Experiment gives ErPdSb (F-43m) a band gap of 0.28 eV (polycrystal, Arrhenius slope of high-temperature resistivity). According to DFT-PBEsol, ErPdSb (space group F-43m) has a calculated energy band gap of 0.00 eV.

At the r2SCAN+D3(BJ) level, C5H5NSe3 (space group P-1) (on the lattice of C5H5NTe3) shows a calculated energy band gap of 1.03 eV.

At the SCAN0 level, Al$_{2}$GeS (space group I-42d, #122) (P = 4 GPa) shows a calculated energy band gap of 2.48 eV.

At the TASK level, C$_{4}$H$_{10}$N$_{2}$Se$_{4}$ (space group P2$_{1}$/c, #14) shows a calculated energy band gap of 0.00 eV.

At the DFT-HSE06 level, ZnCdSb$_{8}$ (space group P-1, #2) shows a calculated energy band gap of 0.00 eV.

According to DFT-HSE06, HfRu2Cu (space group P4/mmm) has a calculated energy band gap of 0.00 eV.

As measured, unstrained Pb0.8Sn0.2S (alloy, Pnma) has a band gap of 1.22 eV (295 K, diffuse reflectance). According to DFT-HSE06, Pb$_{4}$SnS$_{5}$ (space group R-3m, #166) (+6.75% [11-20]/[1-100] shear strain) has a calculated energy band gap of 0.19 eV.

When Au5Al2 (orthorhombic) at ambient pressure is measured, the band gap is 0 eV (metallic, no gap). At the DFT-HSE06 level, Au5Al2 (space group I4/mmm) (at 2.5 GPa) (remark: doubtful: it relaxed to a cell whose proportions differ from the given one's by over 8%) shows a calculated energy band gap of 0.00 eV.

According to vdW-DF2, NaLiRu$_{2}$O$_{6}$ (space group C2, #5) has a calculated energy band gap of 0.00 eV.

According to DFT-PBEsol, Ti$_{4}$VC$_{2}$N$_{3}$ (space group R3m, #160) has a calculated energy band gap of 0.00 eV.

At the PBEsol+DMFT level, Hf$_{2}$Mn$_{6}$B (space group Fm-3m, #225) shows a calculated energy band gap of 0.00 eV.

According to DFT-r2SCAN, Ba$_{2}$AgAuIn (space group Imm2, #44) has a calculated energy band gap of 0.00 eV.

At the DFT-r2SCAN level, Li$_{2}$NiBr$_{5}$ (space group Cm, #8) (under biaxial strain of +0.8% in the (010) plane) shows a calculated energy band gap of 0.48 eV.

Experimentally, Sr3SiO (Pnma) has an optical gap of 0.84 eV (from a Tauc plot for a direct gap, at room temperature, by diffuse reflectance, on a pressed powder). At the DFT-HSE06 level, orthorhombic inverse perovskite Sr$_{3}$SiO (+1.5% [100]/[010] shear strain) shows a calculated energy band gap of 0.84 eV.

According to GW (G0W0@r2SCAN), Li$_{2}$MgI$_{4}$ (space group Imma, #74) has a calculated energy band gap of 4.28 eV.

At the GW (G0W0@HSE06) level, Cu2MoTe4 (space group I-42m) shows a calculated energy band gap of 0.97 eV.